First-principles data

DD-r2SCANH run on monoclinic ordered Sr0.75Ca1.25NF (Cm, #8) finished: calculated band gap = 3.53 eV
HSE06 hybrid DFT run on orthorhombic calcium indium oxide (Cmcm, #63), (100) biaxial strain, ε = +1.5% finished: calculated band gap = 3.09 eV [observed: unstrained CaIn2O4 (orthorhombic, Pnma): band gap = 3.88 eV (powder, diffuse reflectance)]